Calculated properties

compound, symmetry, experiment, functional, computed band gap [eV]
Cd2GeSe4, "I-4, No. 82", -, an optimally tuned hybrid with spin-orbit coupling, 2.20
Pb4SnTe5, R-3m, "Pb0.8Sn0.2Te (alloy, Fm-3m): band gap 0.21 eV (300 K, p-type, electrolyte contact, near-surface region, capacitance-voltage extrapolation)", HSE, 0.93
KMn(CO3)F, "P-6c2, No. 188", -, r²SCAN, 3.53
NaMn4As3, "P4/mmm, No. 123", -, r²SCAN, 0.56
Na2CoSe2, "Ibam, No. 72", -, r²SCAN, 1.32
ordered Rb0.2Li0.8F, "I41/amd, No. 141", -, an optimally tuned hybrid with spin-orbit coupling, 13.11
BiCu2I5, "I4/m, No. 87", -, r2SCAN+rVV10, 0.29
BaLa2ThO6, "P-3m1, No. 164", -, HSE, 4.54
otavite (CdCO3), "R-3c, No. 167", -, GW (G0W0@r2SCAN), 5.65
Mn3RhAl4, "P4/mmm, No. 123", -, r²SCAN, 0.00
SrMg(CO3)2, "R-3, No. 148", -, DD-r2SCANH with spin-orbit coupling, 9.71
MnBr2, "P2/m, No. 10", "MnBr2 (P-3m1): band gap 5.1 eV (film, 2 layers, 1.7 K, scanning tunnelling spectroscopy)", r2SCAN+rVV10, 2.57